HSE06 gives Hf2NiAl (Pmm2) a DOS within ~0.2 eV of EF of 0.561 states/eV per atom, a Fermi velocity averaged over the Fermi surface of 3.386 10⁵ m/s, an isotropic shear modulus μ (Hill approximation) of 44.02 GPa, a VRH Young's modulus of 117.8 GPa, a Poisson's ratio νH in the Hill approximation of 0.338 and a polycrystalline longitudinal sound velocity of 4.152 km/s. HSE06+D3 gives C₅N₄ (R3c, #161) a unit-cell parameter a of 8.983 Å, a unit-cell parameter c of 11.58 Å, a calculated density of 1.429 g/cm³, a mean NN distance of 1.184 Å, a shortest bond length from C to its first coordination sphere of 1.147 Å and a maximum first-shell bond length around carbon of 1.478 Å. Experimentally, C5N4 (R3c) has a = 9.062, c = 11.625 Å. HSE06 gives YAu2Si2 (I4/mmm) a lowest Γ-point phonon frequency excluding acoustic modes (imaginary reported as negative) of 50.05 cm⁻¹. r2SCAN predicts that Ni₂HfB₂ (I4/mmm, #139) has a unit-cell parameter a of 3.406 Å, a unit-cell parameter c of 8.701 Å, a calculated density of 10.45 g/cm³ and a mean NN distance of 2.073 Å.